Simulation summary

r2SCAN+D3(BJ) run on CTe2 [Pa-3], at 3 GPa finished: cell length a = 7.042 Å, calculated density = 5.083 g/cc, average nearest-neighbor distance = 1.901 Å, shortest center-to-vertex distance in the Te coordination polyhedron = 1.901 Å, d_max from Te to its first coordination shell = 1.901 Å, dilatation ΔV/V = -19.26 %
r²SCAN run on ordered Hf1.5Zr0.5Pd [P4mm] finished: cell length a = 3.280 Å, c-axis length = 10.86 Å, calculated density = 11.94 g/cc, average nearest-neighbor distance = 2.876 Å
GGA-PBEsol run on silver copper oxide AgCuO2 [Pmmm] finished: cell length a = 2.838 Å, lattice parameter b = 3.327 Å, c-axis length = 5.311 Å, calculated density = 6.736 g/cc, average nearest-neighbor distance = 1.958 Å
r2SCAN+D3(BJ) run on TaPt2SSe5 [P3m1], biaxial ε_∥ = +0.8%, (0001) plane finished: cell length a = 3.643 Å, c-axis length = 16.87 Å, calculated density = 8.548 g/cc, average nearest-neighbor distance = 2.519 Å, shortest center-to-vertex distance in the Se coordination polyhedron = 2.487 Å, d_max from Se to its first coordination shell = 2.622 Å
r2SCAN+rVV10 run on SnZr3STe7 [P3m1], biaxial ε_∥ = -1.2%, (0001) plane finished: cell length a = 3.929 Å, c-axis length = 26.91 Å, calculated density = 6.082 g/cc, average nearest-neighbor distance = 2.848 Å, shortest center-to-vertex distance in the Sn coordination polyhedron = 2.904 Å, d_max from Sn to its first coordination shell = 2.905 Å
r²SCAN run on NaAlSnTeSe3 [P1] finished: cell length a = 6.518 Å, lattice parameter b = 6.716 Å, c-axis length = 6.845 Å, calculated density = 4.003 g/cc, average nearest-neighbor distance = 2.521 Å, shortest center-to-vertex distance in the Sn coordination polyhedron = 2.551 Å
HSE run on NbNiGa [F-43m] finished: cell length a = 5.696 Å, calculated density = 7.956 g/cc, average nearest-neighbor distance = 2.466 Å, Nb–neighbour distance averaged over the 4 closest atoms = 2.466 Å
r²SCAN run on MgCd2S2Se [Imm2] finished: cell length a = 4.170 Å, lattice parameter b = 4.184 Å, c-axis length = 17.61 Å, calculated density = 4.240 g/cc, average nearest-neighbor distance = 2.523 Å
r²SCAN run on HfTaIn4 [P4/mmm] finished: cell length a = 3.026 Å, c-axis length = 7.307 Å, calculated density = 10.16 g/cc, average nearest-neighbor distance = 2.916 Å, Hf–neighbour distance averaged over the 12 closest atoms = 3.065 Å, Ta–neighbour distance averaged over the 12 closest atoms = 3.065 Å
HSE run on lead aluminum tantalum oxide Pb2AlTaO6 [Fm-3m] finished: cell length a = 7.838 Å, calculated density = 9.909 g/cc, average nearest-neighbor distance = 2.105 Å, shortest center-to-vertex distance in the O coordination polyhedron = 1.931 Å, d_max from O to its first coordination shell = 1.988 Å
HSE run on Y2C3N6 [C2/m], biaxial ε_∥ = -3%, (001) plane finished: cell length a = 13.87 Å, lattice parameter b = 3.678 Å, c-axis length = 5.250 Å, calculated density = 3.708 g/cc, average nearest-neighbor distance = 1.418 Å, shortest center-to-vertex distance in the C coordination polyhedron = 1.198 Å
r²SCAN run on Ca2Pd3Ga [R-3m] finished: cell length a = 5.626 Å, c-axis length = 12.31 Å, calculated density = 6.928 g/cc, average nearest-neighbor distance = 2.745 Å [measured: a = 5.633, c = 12.3 Å (Y2Rh3Ge type, single crystal, 298 K, single-crystal X-ray diffraction)]
r²SCAN run on L12 Ni3Co [Pm-3m] finished: cell length a = 3.488 Å, calculated density = 9.194 g/cc, average nearest-neighbor distance = 2.467 Å, Ni–neighbour distance averaged over the 12 closest atoms = 2.467 Å
HSE run on ordered Mg1.5Zn0.5SiO4 [Cm], +3% [001] uniaxial strain finished: cell length a = 9.311 Å, lattice parameter b = 2.748 Å, c-axis length = 9.697 Å, calculated density = 4.317 g/cc, average nearest-neighbor distance = 1.857 Å, shortest center-to-vertex distance in the Si coordination polyhedron = 1.724 Å
r²SCAN run on yttrium copper silicide YCuSi [Cmcm] finished: cell length a = 4.107 Å, lattice parameter b = 7.101 Å, c-axis length = 7.655 Å, calculated density = 5.372 g/cc, average nearest-neighbor distance = 2.593 Å, Y–neighbour distance averaged over the 12 closest atoms = 3.045 Å
r²SCAN run on titanium nitride Ti6N [P-31m], biaxial ε_∥ = +0.5%, (0001) plane finished: cell length a = 5.141 Å, c-axis length = 4.739 Å, calculated density = 4.612 g/cc, average nearest-neighbor distance = 2.077 Å, shortest center-to-vertex distance in the Ti coordination polyhedron = 2.077 Å, d_max from Ti to its first coordination shell = 2.077 Å
r²SCAN run on tantalum niobium molybdenum phosphide Ta2Nb2MoP5 [P-6m2] finished: cell length a = 3.308 Å, c-axis length = 16.45 Å, calculated density = 8.506 g/cc, average nearest-neighbor distance = 2.514 Å
HSE run on BAlAs2 [Pmm2], +1.5% biaxial strain in the (001) plane finished: cell length a = 3.715 Å, lattice parameter b = 11.53 Å, c-axis length = 5.103 Å, calculated density = 4.277 g/cc, average nearest-neighbor distance = 2.201 Å, shortest center-to-vertex distance in the As coordination polyhedron = 2.103 Å
GGA-PBEsol run on MgCu2-type NdPt2 (remark: doubtful: the cell may not be fully relaxed) finished: cell length a = 7.642 Å, calculated density = 15.91 g/cc, average nearest-neighbor distance = 2.857 Å, Pt–neighbour distance averaged over the 6 closest atoms = 2.702 Å [measured: a = 7.694 Å (C15 Cu2Mg type)]
r²SCAN run on Ga2Al2PAs3 [Pmm2] finished: cell length a = 3.976 Å, lattice parameter b = 7.953 Å, c-axis length = 5.615 Å, calculated density = 4.201 g/cc, average nearest-neighbor distance = 2.414 Å
HSE run on CsPbI3 [I4/mcm] finished: cell length a = 8.790 Å, c-axis length = 12.88 Å, calculated density = 4.809 g/cc, average nearest-neighbor distance = 3.362 Å
r²SCAN run on nickel aluminum phosphide NiAlP [F-43m] finished: cell length a = 5.431 Å, calculated density = 4.836 g/cc, average nearest-neighbor distance = 2.352 Å
r²SCAN run on Ca2N2F [C2/c], biaxial ε_∥ = -1%, (001) plane finished: cell length a = 12.36 Å, lattice parameter b = 4.028 Å, c-axis length = 6.157 Å, calculated density = 2.901 g/cc, average nearest-neighbor distance = 1.899 Å, shortest center-to-vertex distance in the N coordination polyhedron = 1.326 Å
HSE run on LiGaSSe [I212121] finished: cell length a = 5.654 Å, lattice parameter b = 5.783 Å, c-axis length = 10.59 Å, calculated density = 3.602 g/cc, average nearest-neighbor distance = 2.363 Å, d_max from Ga to its first coordination shell = 2.405 Å
GGA-PBEsol run on barium gold cadmium arsenide Ba3Au2Cd2As4 [P-3m1] finished: cell length a = 4.513 Å, c-axis length = 16.57 Å, calculated density = 7.558 g/cc, average nearest-neighbor distance = 2.849 Å
r²SCAN run on ordered Ga0.2Al0.8As [I-4] finished: cell length a = 8.975 Å, c-axis length = 5.676 Å, calculated density = 4.011 g/cc, average nearest-neighbor distance = 2.457 Å
HSE run on BeIn2SnAs2P2 [C2], at 2 GPa finished: cell length a = 12.82 Å, lattice parameter b = 5.675 Å, c-axis length = 5.672 Å, calculated density = 5.098 g/cc, average nearest-neighbor distance = 2.333 Å, shortest center-to-vertex distance in the As coordination polyhedron = 2.278 Å
r²SCAN run on Ba2CoAgC [P4/mmm], at 1.5 GPa finished: cell length a = 5.798 Å, c-axis length = 3.612 Å, calculated density = 6.202 g/cc, average nearest-neighbor distance = 2.565 Å, shortest center-to-vertex distance in the Co coordination polyhedron = 1.806 Å, d_max from Co to its first coordination shell = 1.806 Å
r²SCAN run on AlB2PAs2 [Imm2], +1.2% [010] uniaxial strain finished: cell length a = 3.518 Å, lattice parameter b = 10.68 Å, c-axis length = 5.075 Å, calculated density = 3.994 g/cc, average nearest-neighbor distance = 2.085 Å, shortest center-to-vertex distance in the Al coordination polyhedron = 2.308 Å
GGA-PBEsol run on Al3P2As [Imm2], biaxial ε_∥ = +0.5%, (100) plane finished: cell length a = 3.903 Å, lattice parameter b = 11.80 Å, c-axis length = 5.562 Å, calculated density = 2.823 g/cc, average nearest-neighbor distance = 2.387 Å, shortest center-to-vertex distance in the P coordination polyhedron = 2.376 Å
r²SCAN run on potassium bismuth oxide KBiO2 [C2/c], biaxial ε_∥ = +3%, (010) plane finished: cell length a = 8.090 Å, lattice parameter b = 7.737 Å, c-axis length = 6.146 Å, calculated density = 5.901 g/cc, average nearest-neighbor distance = 2.266 Å, shortest center-to-vertex distance in the Bi coordination polyhedron = 2.089 Å [measured: KBiO2 (C2/c): a = 7.831, b = 7.909, c = 5.969 Å (single crystal, single-crystal diffraction, on the paper's own axes)]
r²SCAN run on TiAl3-type VPd3 finished: cell length a = 3.856 Å, c-axis length = 7.785 Å, calculated density = 10.62 g/cc, average nearest-neighbor distance = 2.726 Å, shortest center-to-vertex distance in the Pd coordination polyhedron = 2.726 Å, d_max from Pd to its first coordination shell = 2.739 Å [measured: a = 3.847, c = 7.753 Å (D022)]